Computed values

crystal  space group  case  functional  result  experiment
NaNiSbO4  Imma  -  PBE+U  lattice constant a 6.307 Å; lattice constant b 6.326 Å; lattice constant c 8.956 Å  -
hexagonal scandium aluminum phosphide ScAl₂P₃  P-6m2, hexagonal  -  PET-OMAD-S (machine-learned potential)  formation energy -0.71 eV/atom  -
WO3  Pm-3m  +1.2% uniaxial strain along [111]  PBEsol  lowest optical phonon at the zone centre (negative if imaginary) -264.5 cm⁻¹  -
MgO  Fm-3m  -1.5% uniaxial strain along [111]  LDA  electron effective mass 0.37 m_e  -
cubic CaZrO₃  -  -  r2SCAN  volume 13.9 Å³/atom  volume 12.99 Å³/atom (diffraction)
hexagonal SiC  P-6m2, hexagonal  -  SevenNet-0 (machine-learned potential)  formation energy 0.89 eV/atom  SiC (cubic, beta, F-43m): formation enthalpy -65.3 kJ/mol, or -0.338 eV/atom (298.15 K)
C49 HfSi₂  Cmcm, orthorhombic  -  SevenNet-0 (machine-learned potential)  volume 16.4 Å³/atom  volume 16.23 Å³/atom (diffraction)
GeSn5N8  Pm  -  PBE0  calculated smallest direct gap 2.009 eV  -